Computed values

[LC-ωPBE] Zn3As2 (space group P42/nmc), on the r2SCAN structure: calculated smallest direct gap = 4.60 eV [measured: Zn3As2 (I41/acd): band gap 1.0 eV]
[revPBE+D3] Bi4Ge3O12 (space group I-43d): high-frequency dielectric constant ε_∞ = 4.65 [measured: electronic permittivity 4.335 (cubic eulytite, single crystal, 300 K, IR reflectivity)]
[DFT-PBE] orthorhombic SnSe (space group Pnma, #62): lattice parameter a = 11.750 Å, lattice constant b = 4.198 Å, c lattice constant = 4.591 Å [measured: a = 11.501, b = 4.153, c = 4.445 Å (orthorhombic Pnma layered, 295 K, earlier experimental crystal structure, on the paper's own axes)]
[DFT-HSE06] orthorhombic InBiBa2Se5 (space group Cmc21, #36), at the r2SCAN+rVV10 geometry: calculated smallest direct gap = 2.09 eV
[PET-OMat (a learned potential that was trained on PBE), at its own relaxed structure and not DFT's] hexagonal CuS: formation enthalpy = -0.18 eV/atom [measured: formation enthalpy -50.6 kJ/mol (covellite, 298 K)]
[SCAN] rock-salt AgF (space group Fm-3m) (remark: the same as without the splitting, since it is a metal in SCAN): maximum Gamma-point phonon wavenumber with the LO-TO correction = 192 cm-1 [measured: zone-centre LO phonon 9.6 THz (NaCl structure)]
[vdW-DF-cx] monoclinic ZrCl4 (space group P2/c, #13): mean atomic volume = 28.5 Å³/atom [measured: volume 27.82 Å³/atom (diffraction)]
[revPBE] NiO (space group Fm-3m): longitudinal velocity of sound = 6.47 km s⁻¹, shear wave velocity = 3.31 km s⁻¹, characteristic Debye temperature Θ = 520 K [measured: longitudinal speed of sound 6.58 km/s (298 K), transverse speed of sound 3.68 km/s (293 K), Debye temperature 578 K (NaCl type, from elastic constants)]
[r²SCAN+rVV10 with independent particles and HSE06's gap, where absorption reaches 1 per μm] orthorhombic VAgK2S4 (space group Fddd, #70), at the r2SCAN+rVV10 geometry (remark: by direct transitions alone, 0.12 eV above the indirect gap): calculated optical bandgap (E_g^opt) = 2.44 eV
[MS2] TeI4 (space group I41/amd): formation enthalpy = -0.10 eV/atom [measured: TeI4 (phase not stated): formation enthalpy -42 kJ/mol (298 K, e.m.f. of galvanic cells)]
[revTPSS] wulfenite (MoPbO4) (space group I41/a, #88): isotropic shear modulus = 25.3 GPa, polycrystalline Young's modulus E = 67.8 GPa, isotropic transverse contraction ratio = 0.340, elastic stiffness coefficient c11 = 108 GPa, elastic stiffness coefficient c12 = 65.7 GPa, elastic stiffness coefficient c13 = 50.9 GPa [measured: shear modulus 25.05 GPa (298 K, Hill average from single-crystal elastic constants, ultrasonic pulse), Young's modulus 66 GPa, Poisson's ratio 0.348 (298 K, Hill average from single-crystal elastic constants, ultrasonic pulse), C11 109.2 GPa (experiment of Coquin 1971), C12 68 GPa (ultrasound velocities), C13 50.7 GPa (experiment of Gabrielyan 1975)]
[DFT (LDA)] alpha-SnS: lattice parameter a = 10.973 Å, lattice constant b = 3.952 Å, c lattice constant = 4.188 Å [measured: a = 11.188, b = 3.977, c = 4.318 Å (295 K, powder XRD, on the paper's own axes)]
[SCAN] Zr2InC MAX phase (space group P63/mmc): elastic stiffness coefficient c33 = 234 GPa, elastic stiffness coefficient c44 = 79.1 GPa, elastic stiffness coefficient c66 = 99.6 GPa
[AM05] Ti4AlN3 MAX phase: isotropic shear modulus = 162 GPa, polycrystalline Young's modulus E = 389 GPa, isotropic transverse contraction ratio = 0.195, elastic stiffness coefficient c11 = 435 GPa, elastic stiffness coefficient c12 = 110 GPa, elastic stiffness coefficient c13 = 109 GPa [measured: shear modulus 127 GPa (polycrystal, less than 1 vol% TiN), Young's modulus 310 GPa (polycrystal, 295 K, ultrasonic pulse-echo), Poisson's ratio 0.22 (polycrystal, 295 K, ultrasonic pulse-echo)]
[BLYP, Reuss's bound, as under hydrostatic pressure] monoclinic CrPbO4 (space group P21/c, #14): bulk modulus B_0 = 13 GPa [measured: bulk modulus 57 GPa (powder, 295 K, X-ray diffraction in a diamond cell)]
[vdW-DF2] B20 RuGe (space group P213, #198): mean atomic volume = 16.3 Å³/atom